According to r2SCAN meta-GGA, Y2TaCo2 (space group Immm) has a lattice constant b of 5.485 Å, a lattice constant c of 9.181 Å, a density of 8.249 g/cm³, a mean distance to the nearest neighbour of 2.604 Å, a shortest distance from Ta to its first shell of neighbours of 2.467 Å and a longest distance from Ta to its first shell of neighbours of 2.467 Å.
According to DFT (PBEsol), ScSH (space group P-6m2) has a computed band gap of 0.75 eV.
According to optPBE-vdW, rhombohedral SnGe$_{3}$O$_{6}$ (space group R3) has an electron effective mass of 1.33 m_e.
At the r2SCAN meta-GGA level, Magnéli phase V$_{9}$O$_{17}$ (under biaxial strain of +0.75% in the (001) plane) shows a volume of 10.0 Å³/atom. Experiment gives unstrained V9O17 (P-1) a volume of 9.96 Å³/atom (diffraction).
According to r2SCAN meta-GGA, monoclinic SrHg$_{2}$InBi (space group C2/m) has a lattice constant a of 12.80 Å, a lattice constant b of 5.159 Å, a lattice constant c of 10.20 Å, a density of 9.153 g/cm³, a mean distance to the nearest neighbour of 2.990 Å and a β of the conventional cell of 118.9 °.
According to PET-OMat-S (machine-learned potential), In2B2PAs3 (space group Cm) has a volume of 20.1 Å³/atom.
At the DFT (PBEsol) level, rhombohedral HgZn$_{5}$S$_{4}$Te$_{2}$ (space group R3) shows an elastic constant C13 of 38.33 GPa, an elastic constant C33 of 121.4 GPa, an elastic constant C44 of 21.47 GPa, a Poisson's ratio (Hill average) of 0.318, a longitudinal speed of sound in a polycrystal of 4.245 km/s and a transverse speed of sound in a polycrystal of 2.195 km/s.
At the HSE06+BSE level, In2ScAlO6 (space group C2/m) shows a refractive index at 589 nm with excitons of 2.192.
According to HSE06 hybrid DFT, hexagonal BaPdS$_{3}$ (space group P6$_{3}$/mmc) has a computed smallest direct gap of 1.159 eV.
According to rev-vdW-DF2, monoclinic Ta$_{2}$ReTe$_{3}$S$_{3}$ (space group Cm) has a density of states within about 0.2 eV of the Fermi level of 0.336 states/eV per atom.
According to SevenNet-0 (machine-learned potential), tetragonal ZnCu$_{2}$Al$_{3}$ (space group P4/mmm) (remark: doubtful: it relaxed to a cell whose proportions differ from the given one's by over 8%) has a volume of 14.3 Å³/atom.
According to SevenNet-l3i5 (machine-learned potential), orthorhombic Sc$_{6}$Ru$_{3}$Ir$_{2}$ (space group Immm) has a formation energy of -0.70 eV/atom.
At the DFT (PBEsol) level, HgSiSe (space group P3m1) (remark: without LO-TO splitting) shows a highest zone-center phonon of 303 cm-1.
At the r2SCAN meta-GGA level, cubic MoCu$_{3}$ (space group Pm$\bar{3}$n) shows a magnetic moment of 0.74 μB/atom.
According to DFT (PBEsol), rhombohedral K$_{5}$CuAs$_{2}$ (space group R$\bar{3}$m) has a shear modulus (Hill average) of 7.71 GPa, a Young's modulus (Hill average) of 20.43 GPa, an elastic constant C11 of 36.47 GPa, an elastic constant C12 of 15.99 GPa and an elastic constant C13 of 4.78 GPa.
According to r2SCAN+D3(BJ), rhombohedral C$_{3}$H$_{12}$GaN (space group R3m) (at a pressure of 4 GPa) (remark: doubtful) has a hole mass (harmonic mean over directions) of 1.350 m_e.
According to r2SCAN meta-GGA, monoclinic Mn$_{2}$Au$_{4}$Zn$_{3}$ (space group C2/m) has a formation energy of -0.24 eV/atom.
According to HLE17, LuTaN2O (space group P4mm) (at 10 GPa) has an electron effective mass of 0.26 m_e.
According to rev-vdW-DF2, monoclinic FePS$_{4}$ (space group C2/m) (in the unit cell of FePSe$_{4}$) has a magnetic moment of 0.16 μB/atom.
At the r2SCAN meta-GGA level, cubic ZrCo$_{2}$In (space group Fm$\bar{3}$m) shows an elastic Debye temperature of 404.4 K.
According to r2SCAN meta-GGA, hexagonal TaMnC (space group P$\bar{6}$2m) has a formation energy of -0.18 eV/atom.
According to DFT (PBEsol), orthorhombic Cu$_{2}$TeS (space group Cmc2$_{1}$) (in the unit cell of Ag$_{2}$TeS) has a computed band gap of 0.00 eV.
According to MACE-MPA-0 (machine-learned potential), Bi2S3 (space group P21/m) has a volume of 30.2 Å³/atom. Measurements on Bi2S3 (Pnma) find a volume of 25.35 Å³/atom (diffraction).
At the r2SCAN meta-GGA level, BaRhWO6 (space group P312) shows a density of states within about 0.2 eV of the Fermi level of 0.358 states/eV per atom, a spin polarisation near the Fermi level of -99.65 % and a largest spin moment on one atom of 0.610 μB.
According to r2SCAN meta-GGA, InSbS2 (space group C2/m) has a volume of 26.8 Å³/atom.
At the MACE-MPA-0 (machine-learned potential) level, monoclinic Li$_{2}$CdGeS$_{3}$Te (space group Cm) shows a lowest optical phonon at the zone centre (negative if imaginary) of 47.37 cm⁻¹.
According to HSE06 hybrid DFT, monoclinic Na$_{2}$BaSrB$_{2}$O$_{6}$ (space group Cm) (+2% (100) biaxial strain, out-of-plane dimension fixed) has a computed smallest direct gap of 5.256 eV, an energy relative to the unstrained cell of 4.905 meV/atom and a mean in-plane stress, positive in tension of 3.078 GPa.
According to rVV10, monoclinic C$_{2}$H$_{6}$Zn (space group P2$_{1}$/c) (at a pressure of 2 GPa) has a volume of 8.4 Å³/atom. In the lab, C2H6Zn (P21/c) at ambient pressure shows a volume of 10.61 Å³/atom (150 K, diffraction).
At the vdW-DF3-opt1 level, orthorhombic Ni$_{3}$Li$_{3}$Ga$_{2}$ (space group Pmmm) shows a density of states within about 0.2 eV of the Fermi level of 0.393 states/eV per atom.
According to revTPSS, rhombohedral MgLa$_{2}$CrO$_{6}$ (space group R$\bar{3}$) has a magnetic moment of 0.20 μB/atom.
According to HSE06 hybrid DFT, SrCd2Pt (space group Cmcm) has a formation energy of -0.60 eV/atom.
At the r2SCAN meta-GGA level, a sheet of CdBr2 (on the lattice of CdCl2) shows a computed band gap of 3.97 eV.